{"compound": "Fe3Ge", "space_group": "Pm-3m", "method": "LDA (VWN)", "D(E) averaged from about 0.2 eV below to about 0.2 eV above E_F [states/eV per atom]": 0.891, "average Fermi velocity [10⁵ m/s]": 2.162, "spin polarization near E_F [%]": -62.39, "largest atomic spin magnetic moment [Bohr magnetons]": 2.080, "expt.": "ordered moment 2.2 μB (for Fe, by magnetisation measurements)"}
{"compound": "antiperovskite Ca3SnO", "space_group": "Pm-3m", "method": "HSE06", "calculated minimum vertical band gap [eV]": 0.244}
{"compound": "ZrSnO4", "space_group": "C2", "method": "PBEsol", "cell volume per atom [A^3/atom]": 25.2}
{"compound": "InGa3N3Sb", "space_group": "P3m1", "system": "+2% biaxial strain parallel to (0001)", "method": "rev-vdW-DF2", "unit cell dimension a [Å]": 3.267, "c lattice constant [Å]": 14.27, "theoretical density [g cm⁻³]": 6.140, "average nearest-neighbor distance [Å]": 2.110, "shortest bond length from In to its first coordination sphere [Å]": 2.263, "maximum first-shell bond length around indium [Å]": 2.263}